Simulation summary

With DFT-r2SCAN, we obtain for Ba3SrPd2O6 (C2) a V/N of 16.9 A^3/atom.

Calculations on NbMo2Se4Te2 (P-6m2) (-0.8% uniaxial strain along [11-20]) with r2SCAN+D3(BJ) yield a V/N of 22.9 A^3/atom.

With PBEsol+D3(BJ), we obtain for RbNa2Cu3P2 (R-3m) a V/N of 18.5 A^3/atom.

Calculations on VPt2Se5Te (P3m1) with r2SCAN+rVV10 yield a V/N of 21.9 A^3/atom.

With rev-vdW-DF2, we obtain for AgAuGa2O4 (No. 5) a V/N of 15.7 A^3/atom.

Calculations on CuFe2Si (Fm-3m) with MACE-MPA-0 (machine-learned potential) yield a V/N of 11.1 A^3/atom.

Experiment gives CuBr (F-43m) a volume of 23.09 Å³/atom (diffraction). With LDA+U, we obtain for zinc-blende CuBr a V/N of 21.6 A^3/atom.

Experimentally, unstrained HgTe (F-43m) has a volume of 34.01 Å³/atom (diffraction). Calculations on zinc-blende HgTe ((110)-plane biaxial strain: -2%) with r2SCAN-L yield a V/N of 35.7 A^3/atom.

With DFT-r2SCAN, we obtain for CrPt4RhP (No. 123) a V/N of 14.8 A^3/atom.

With PET-OMAD-S (machine-learned potential), we obtain for Ba2Ag2Zn4GaPb (C2) (-2.4% uniaxial strain along [010]) a V/N of 23.0 A^3/atom.

With PET-OMAD-S (machine-learned potential), we obtain for K2SnSeTe (No. 11) (+0.75% uniaxial deformation along [010]) a V/N of 38.5 A^3/atom.

With PET-MAD-S 1.6 (machine-learned potential), we obtain for BaCuSb (No. 194) a V/N of 29.2 A^3/atom.

With DFT-PBEsol, we obtain for PbMn2S6 (No. 162) (remark: not the ground state) a V/N of 19.3 A^3/atom.

As measured, PbBPO5 (P3121) at ambient pressure has a volume of 11.55 Å³/atom (diffraction). With DFT-r2SCAN, we obtain for PbBPO5 (No. 152) (at 1.5 GPa) a V/N of 11.7 A^3/atom.

Calculations on Cr2GaN (No. 160) (FM spin arrangement) with DFT-PBEsol yield a V/N of 10.7 A^3/atom.

With BLYP, we obtain for PbGe3 (P-4m2) (+0.5% biaxial strain in the (110) plane) a V/N of 31.3 A^3/atom.